{"formula": "GeSi3", "sg": "P3m1", "case": "-0.8% biaxial strain in the (0001) plane", "xc": "GFN1-xTB (tight binding)", "volume per atom [Å3/atom]": 22.3}
{"formula": "magnesium metagermanate ilmenite", "xc": "DFT-LDA", "effective mass of electrons [m_0]": 0.34}
{"formula": "VWCO", "sg": "R3m", "xc": "LAK", "formation enthalpy [eV atom⁻¹]": -0.75}
{"formula": "B2 ruthenium aluminide", "case": "at 3 GPa", "xc": "DFT (PBEsol)", "bulk modulus K [GPa]": 234, "expt.": "RuAl (Pm-3m) at ambient pressure: bulk modulus = 208 GPa"}
{"formula": "zinc-blende cadmium telluride", "sg": "F-43m, No. 216", "case": "(001) biaxial strain, ε_∥ = +3.6%, ε_⊥ = 0", "xc": "DFT (PBEsol)", "mean nearest-neighbor separation [Å]": 2.883, "shortest Te nearest-neighbour distance [Å]": 2.883, "maximum first-shell bond length around tellurium [Å]": 2.883}
{"formula": "rock-salt SrTe", "sg": "Fm-3m", "case": "+2.4% biaxial strain in the (111) plane", "xc": "DFT-LDA", "volume per atom [Å3/atom]": 35.6}
{"formula": "B3 zinc oxide", "case": "+2% (001) biaxial strain", "xc": "WC", "volume per atom [Å3/atom]": 11.8, "expt.": "unstrained ZnO (P63mc): volume = 11.80 Å³/atom (diffraction)"}
{"formula": "ScInN2", "sg": "R3m, No. 160", "case": "at 2.5 GPa", "xc": "DFT-LDA", "hole effective mass m_h* harmonically averaged over directions [m_0]": 0.932}
{"formula": "cadmium sulphide (CdS)", "sg": "P6_3/mmc, No. 194", "xc": "PBE0", "calculated lowest direct bandgap [eV]": 2.461, "expt.": "CdS (P63mc): band gap = 2.42 eV (bulk)"}
{"formula": "RuIrGeV", "sg": "P4mm, No. 99", "xc": "DFT (PBEsol)", "formation enthalpy [eV atom⁻¹]": -0.26}
{"formula": "VNb2CN2", "sg": "I4/mmm", "case": "on the lattice of ZrNb2CN2", "xc": "DFT (PBEsol)", "N(E) within ~0.2 eV of E_F [states/eV per atom]": 0.611, "unscreened plasma energy averaged over polarisation directions [eV]": 6.542, "free-carrier plasma energy in the ab plane [eV]": 7.839, "intraband plasma frequency ω_p (E ∥ c) [eV]": 2.341, "ρ_0λ averaged over transport directions [10⁻¹⁶ Ω m²]": 6.789, "resistivity–mean free path product in the basal plane [10⁻¹⁶ Ω m²]": 4.766}
{"formula": "NaZnSb", "sg": "P4/nmm", "case": "at 3 GPa", "xc": "DFT (PBEsol)", "ρ_0λ along c [10⁻¹⁶ Ω m²]": 402.4}